Formula	Symmetry	Case	Theory	Result	observed
Zr2Ti2GaC3	P63/mmc	compare: mixture	PBEsol	volume calculated with the PBEsol functional 13.24 Å³/atom; E_f (PBEsol) -0.844 eV per atom	-
MoTa₄C₄	#87	compare: mixture	PBEsol	volume calculated with the PBEsol functional 11.71 Å³/atom; E_f (PBEsol) -0.627 eV per atom	-
B82 InNi₂	-	compare: mixture	PBEsol	volume calculated with the PBEsol functional 13.44 Å³/atom; E_f (PBEsol) -0.043 eV per atom	volume = 12.97 Å³/atom (diffraction)
AlMn₅	#65	compare: mixture	PBEsol	volume calculated with the PBEsol functional 11.06 Å³/atom; E_f (PBEsol) -0.045 eV per atom; maximum local magnetic moment (PBEsol) 2.44 μB	-
VSe₅	#63	compare: elements	PBEsol	volume calculated with the PBEsol functional 23.63 Å³/atom; E_f (PBEsol) -0.362 eV per atom; maximum local magnetic moment (PBEsol) 0.89 μB	-
VRuTe₃	#11	compare: mixture	PBEsol	volume calculated with the PBEsol functional 24.52 Å³/atom; E_f (PBEsol) -0.195 eV per atom; maximum local magnetic moment (PBEsol) 0.00 μB	-
eta-carbide Cr₃Nb₃C	-	compare: mixture	PBEsol	volume calculated with the PBEsol functional 13.30 Å³/atom; E_f (PBEsol) -0.220 eV per atom	-
ZrIrZn	Cmcm	compare: mixture	PBEsol	volume calculated with the PBEsol functional 16.68 Å³/atom; E_f (PBEsol) -0.716 eV per atom	-
Mg3PdCu	Cmcm	compare: mixture	PBEsol	volume calculated with the PBEsol functional 16.69 Å³/atom; E_f (PBEsol) -0.316 eV per atom	-
eta-Hf₃N₂	#166	compare: mixture	PBEsol	volume calculated with the PBEsol functional 13.61 Å³/atom; E_f (PBEsol) -1.572 eV per atom	-
Cu₂Ti	#63	compare: mixture	PBEsol	volume calculated with the PBEsol functional 12.84 Å³/atom; E_f (PBEsol) -0.121 eV per atom; maximum local magnetic moment (PBEsol) 0.00 μB	-
Ag₅Li₈ gamma-brass	-	compare: mixture	PBEsol	volume calculated with the PBEsol functional 16.11 Å³/atom; E_f (PBEsol) -0.178 eV per atom	-